DFT results

rVV10 predicts that CsCl-type YMg has a cell length a of 3.788 Å. In the lab, YMg (Pm-3m) shows a = 3.789 Å (diffraction). revTPSS gives Cu in Fm-3m a cell length a of 3.557 Å. When it is measured, a = 3.62 Å (fcc). r2SCAN0 gives Bi2WO6 in Pca21 a cell length a of 5.453 Å, a lattice parameter b of 16.490 Å and a lattice parameter c of 5.489 Å. In experiments on Bi2WO6 (Pca21), a = 5.437, b = 16.43, c = 5.458 Å (diffraction, on the paper's own axes). vdW-DF-cx gives Nb2AlC MAX phase a shear modulus of a randomly oriented polycrystal of 120 GPa, an effective isotropic Young modulus Y of 295 GPa, an isotropic transverse contraction ratio of 0.233, a C11 of 327 GPa, a C12 of 99.3 GPa and a C13 of 125 GPa. Experiment gives Nb2AlC (P63/mmc) a shear modulus of 117 GPa (polycrystal, ultrasonic speeds of sound), a Young's modulus of 294 GPa (polycrystal) and a Poisson's ratio of 0.21. r²SCAN predicts that Co2TiGa in Fm-3m has a cell volume per atom of 12 Å3/atom. When Co2TiGa (Fm-3m) is measured, the volume is 12.47 Å³/atom (diffraction). an optimally tuned hybrid with r2SCAN's spin-orbit coupling gives Cs2ZnGe3S8 in P2_1/c (using the r2SCAN-rVV10 relaxed structure) (remark: it relaxed far from the starting structure) a theoretical energy gap of 4.1 eV. Measurements on Cs2ZnGe3S8 (phase not stated) find a band gap of 3.32 eV. vdW-DF3-opt2 predicts that B2 TiNi in Pm-3m has a B_0 of 172 GPa. In the lab, TiNi (Pm-3m) shows a bulk modulus of 140 GPa (B2). PET-MAD (a learned potential that was trained on r2SCAN), at its own relaxed structure and not DFT's gives AlB2-type scandium diboride a heat of formation of -0.9 eV/atom. Experimentally, it has a formation enthalpy of -307 kJ/mol, or -1.061 eV/atom (AlB2 type, solution calorimetry).